First-principles data

* Rh2BaSi2 (010) in No. 14, 10.0 Å thick film: PET-OMAD-S (machine-learned potential) surface energy 1.3 J/m^2
* FeV3 in No. 223, Cr_Fe center, 1/8 substitution: OFR2 electronic density of states near the Fermi level (within about 0.4 eV) 0.889 states/eV per atom
* AsP in No. 156, sheet, 1 layer thick: HISS calculated Eg^dir 3.232 eV; vs experiment: bulk P0.5As0.5 (alloy, Cmce): band gap = 0.26 eV (absorption edge from polarised infrared reflection)
* Sr2SnO4 in Cmce, Nb substituting for Sn, 1 in 4: HSE06 hybrid DFT calculated widest DOS gap near the Fermi level EF 3.510 eV, calculated HOMO-LUMO gap 1.400 eV, total spin magnetic moment of the cell 1 μB, max. atomic spin moment ms 0.750 μB; vs experiment: undoped Sr2SnO4 (Cmce): optical gap = 4.6 eV (roughly, at an unstated temperature, by optical absorption)
* ordered TiFeRhGa0.5Al0.5 in No. 115, Va_Ti× center (site 2 of 2), 32-atom supercell: r2SCAN meta-GGA (remark: doubtful) avg. 1NN radial relaxation around the defect (+ outward, − inward) -0.057 Å, largest host-atom relaxation distance 0.113 Å
* Fe2VC in No. 33: DFT (PBEsol) volume per atom 9 Å^3/atom
* CoHfGe2 in No. 129, Ti_Hf center, 1/8 substitution: PET-OMat-S (machine-learned potential) substitution energy 0.4 eV
* NiBa2Te4O10Cl2 in No. 2, N_O center (site 5 of 5), 1/20 substitution: DFT (PBEsol) (remark: doubtful: the cell isn't fully relaxed) substitution energy 3.6 eV
* PdVNb6 in No. 139: optB88-vdW electronic density of states near the Fermi level (within about 0.2 eV) 0.994 states/eV per atom
* RuNbO4 in P-421m, (100) surface, 7.2 Å film: HSE06 hybrid DFT vacuum work function 6.3 eV
* InNiY in No. 189: WC (remark: doubtful: it includes the strain energy of another functional's geometry) formation energy per atom -0.5 eV/atom
* AgBSe2, Ge_B center in a sheet, 1/8 substitution: HSE06 hybrid DFT substitution energy 0.7 eV
* Pb6S4SeTe in No. 8, Va_Pb× center (next to 1 S, 2 Se and 2 Te), 36-atom supercell: HSE06 hybrid DFT calculated widest DOS gap near the Fermi level EF 1.321 eV, calculated HOMO-LUMO gap 1.321 eV
* AlV2N in No. 194: PET-OMat-S (machine-learned potential) wavenumber of the lowest-lying optical phonon at the Brillouin zone centre (negative if imaginary) 95.12 cm-1
* Al3Ni2IrY3 in No. 189: PET-OMat-S (machine-learned potential) bulk modulus B 95 GPa
* Ga2NAs in Pm, P substituting for N (site 3 of 3), 1 in 6: SCAN+rVV10 electronic density of states near the Fermi level (within about 0.4 eV) 0.076 states/eV per atom